Calculations on lanthanum substituting for strontium in SrAu4Sn (#216) (1 out of 4) with MACE-MPA-0 (machine-learned potential) yield a substitution energy of -0.24 eV.

With HSEsol, we obtain for the (100) face of ScGeTe (#129) (film 17.2 angstroms in thickness) a computed band gap of 0.00 eV.

As measured, bulk PdTe (P63/mmc) has a band gap of 0 eV (a metal, no gap). With DFT-PBEsol, we obtain for the (11-20) surface of kotulskite (PdTe) (P63/mmc) (8.3 Å film) a computed band gap of 0.00 eV.

Calculations on YSc3Rh4Te4 (P-43m) with SCAN (remark: doubtful: it includes the strain energy of another functional's geometry) yield a formation energy of -1.25 eV/atom.

With DFT (r2SCAN), we obtain for copper substituting for rhodium in L12 NbRh3 (doped with 8.33% copper) a lattice constant a of 3.858 Å, a mean distance from the doped site to its 12 nearest neighbours of 2.720 Å and a change in volume per atom of -0.627 %.

With hybrid DFT (HSE06), we obtain for the (010) face of La3Au2As4 (#12) (film 8.4 angstroms in thickness) a work function of 4.11 eV.

Calculations on bismuth substituting for tellurium (next to 1 Hg and 3 Zn) in HgZnSTe (#3) (1 out of 6) with HSE06+D3(BJ) yield a substitution energy of 1.95 eV.

With revTPSS, we obtain for the (11-20) face of AgF2H (#166) (film 7.4 angstroms in thickness) an electron affinity of 3.91 eV.

Calculations on Ni3CuAl2 (#123) with DFT (LDA) yield a density of states within about 0.4 eV of the Fermi level of 0.452 states/eV per atom.

With DFT-PBEsol, we obtain for a neutral V-on-Ti antisite (site 4 of 4) in ZrTi4VN6 (P1) (36-atom cell, from the pure elements) a formation energy of 1.48 eV.

With r2SCAN+SOC, we obtain for the (001) face of Mg3MoN3 (#63) (film 11.1 angstroms in thickness) a work function of 3.33 eV.

With DFT (r2SCAN), we obtain for the (0001) surface of BaSn3 (P63/mmc) (5.4 Å film) a mean distance to the nearest neighbour of 3.192 Å, a distance between the film's outermost nuclei of 2.928 Å and a shortest distance between two atoms of 3.048 Å.

Calculations on the (10-10) surface of VCu2 (P6/mmm) (17.9 Å film) with DFT (r2SCAN) yield a work function of 5.12 eV.

With hybrid DFT (HSE06), we obtain for Y5S6 (#12) (remark: doubtful: it includes the strain energy of another functional's geometry) a formation energy of -2.29 eV/atom.

Calculations on lanthanum substituting for barium in Ba2ZnReO6 (#225) (1 out of 8) with DFT (r2SCAN) (remark: doubtful) yield a substitution energy of -1.04 eV.

With optB86b-vdW, we obtain for AgMn2AsTe4 (I-42m) (remark: not the ground state) a magnetic moment of 1.21 μB/atom.

With DFT-PBEsol, we obtain for tungsten substituting for scandium (10-fold site) in Sc3Pd2 (#148) (1 out of 18) a substitution energy of 2.55 eV.

Calculations on the (010) face of Nb3B4 (#71) (film 8.2 angstroms in thickness) with r2SCAN+rVV10 yield a surface energy of 4.15 J/m2.

With vdW-DF-cx, we obtain for the (0001) face of VIr3 (#194) (film 8.6 angstroms in thickness) (remark: doubtful: it includes the strain energy of another functional's geometry) a surface energy of 3.16 J/m2.

With GAM, we obtain for InGaNSb (Pmn21) a computed band gap of 0.00 eV.

With DFT (r2SCAN), we obtain for the (11-20) face of RbHS (rubidium hydrosulfide) (#160) (film 7.7 angstroms in thickness) an ionization potential of 4.72 eV.

Calculations on cadmium substituting for silicon in 3C-silicon carbide (#216) (1 out of 27) with DFT (r2SCAN) yield a substitution energy of 5.99 eV.

With DFT-PBEsol, we obtain for the (010) face of VTaO4 (#14) (film 9.4 angstroms in thickness) a density of states within about 0.2 eV of the Fermi level of 0.455 states/eV per atom, a spin polarisation near the Fermi level of 99.96 % and a largest spin moment on one atom of 1.644 μB.

With DFT (r2SCAN), we obtain for Sc substituting for Ti in MgTi2O5 (C2/c) (1 in 12) a net spin moment of the cell of 1 μB and a largest spin moment on one atom of 0.442 μB.